Simulation summary

TiGeSi (space group Cmcm), (010) surface, slab: large by r²SCAN → ΔE_O* (r2SCAN) 0.07 eV
K16S16Se8Si7Sn (space group Cm) by r²SCAN+rVV10 → net spin moment 0.00 μB/atom
In2Mg2Te5 (space group C2) by r²SCAN → ρ 4.71 g/cc, decomposition energy ΔEd (compound minus competing phases) 20 meV per atom, cohesion energy 2.89 eV per atom
chalcopyrite-type zinc tin antimonide, (101) face by r²SCAN (remark: may be polar) → surface energy 0.60 J m⁻²
GeN2Ti3 (space group P6_3/mmc), (10-10) face by RPBE (remark: on (10−10), O next to Ti, H to Ge and Ti) → dissociative adsorption barrier of gas-phase H2O (RPBE) 0.23 eV, dissociation barrier of adsorbed H2O (RPBE) 0.67 eV, RPBE transition-state energy for H2O dissociation 0.23 eV
SnTe4U (space group Imm2), (010) face by r²SCAN+rVV10 → surface energy 0.37 J m⁻²
Cl4INa5 (space group R-3m), (10-14) face by r²SCAN → surface energy 0.25 J m⁻²
lithium nickel vanadate (space group P4_322), (110) face by r²SCAN → surface energy 0.96 J m⁻²
wurtzstannite CZGeS by HSE → theoretical minimum vertical gap between the valence and conduction bands 1.76 eV, bandgap calculated with spin–orbit coupling (SOC) 1.76 eV; vs observed: smallest direct gap = 2.38 eV (300 K, electrolyte electroreflectance), band gap = 2.0 eV (orthorhombic)
NOTi6 (space group P-31c), (11-22) face by r²SCAN → non-dissociative H2 adsorption energy with the r2SCAN functional -0.36 eV
Cs2Au2SnS4 (space group Fddd) by r²SCAN+rVV10 → average volume per atom 29.6 Å³ per atom; vs observed: volume = 29.98 Å³/atom (diffraction)
Ge5As2Te8 (space group C2) by r²SCAN+rVV10 → formation energy -0.02 eV per atom
CuScSn (space group P6_3mc) by r²SCAN+rVV10 → net spin moment 0.00 μB/atom
F5RbSb (space group P1) by r²SCAN → electronic contribution to the dielectric constant from r2SCAN 2.15
Cu3GaIn2Se6 (space group C2) by r²SCAN+rVV10 → ρ 5.73 g/cc, decomposition energy ΔEd (compound minus competing phases) 4 meV per atom, cohesion energy 3.62 eV per atom
Co4Ga3V (space group I4/mmm) by r²SCAN → ρ 8.77 g/cc, decomposition energy ΔEd (compound minus competing phases) 5 meV per atom, cohesion energy 4.26 eV per atom, density of states at the Fermi level 0.48 per eV per atom
thortveitite-type Ca2As2O7 (space group C2/m) by HSE06 with spin-orbit coupling where it matters, at 300 K → electron density-of-states effective mass (HSE06) 0.51 m_e
HfN5Zr5 (space group C2/m), B_i by r²SCAN → binding energy of a single interstitial B atom 1.52 eV, partial atomic volume of a single added B atom 4.5 Å³, change in the cell's net magnetic moment due to a single boron interstitial 0.00 μ_B
Na2PdS2 (space group Cmc2_1), (001) face by r²SCAN+rVV10 → surface energy 0.41 J m⁻²
Bi4Mg8O18Zn (space group P3), spin-paired calculation by r²SCAN → average volume per atom 11.5 Å³ per atom
CuIn31O32 (space group I4mm) by r²SCAN (remark: the magnetic order is undecided) → net spin moment 0.03 μB/atom
Ta2MnOs (space group Fm-3m), (110) surface by r²SCAN → work function φ 4.56 eV
cotunnite-type SnCl2 (space group Pnma) by r²SCAN+rVV10 → average volume per atom 26.2 Å³ per atom; vs observed: volume = 26.49 Å³/atom (diffraction)
B6HfNb5 (space group C2/m) by r²SCAN → ρ 7.84 g/cc, cohesion energy 6.97 eV per atom, density of states at the Fermi level 0.204 per eV per atom
Ti8O2N3 (space group C2/m) by r²SCAN → formation energy -1.80 eV per atom
ReGe2 (space group C2/m) by the RPA on formation and cohesion (on r²SCAN's orbitals) → formation energy from exact exchange plus RPA correlation (EXX+RPA) 0.00 eV per atom, RPA atomization energy per atom 5.20 eV per atom; vs observed: ReGe2 (phase not stated): formation enthalpy = -8.37 kJ/mol, or -0.0289 eV/atom (vapor-tension measurements)
Zn2Ga2O5 (space group R3m), interstitial Fe by the study of a defect (r²SCAN, against HSE06's band edges) → formation energy of the defect with the Fermi level at mid-gap, under growth conditions that favour it 0.47 eV, ΔEf of the interstitial (EF at mid-gap, μ of the pure element) 0.47 eV
N5Sc8 (space group R-3m) by r²SCAN+rVV10 → B0 126 GPa
Dy2Rh3Si (space group R-3m), (10-11) face by r²SCAN → surface energy 1.71 J m⁻²
N2SiZr4 (space group Cmcm), Cl_i by r²SCAN → partial atomic volume of a single added Cl atom 18.3 Å³, change in the cell's net magnetic moment due to a single chlorine interstitial 0.00 μ_B
SiBr2Cl (space group C2/m) by r²SCAN → net spin moment 0.00 μB/atom
La5O13Si3 (space group P6_3/m) by r²SCAN → formation energy -3.50 eV per atom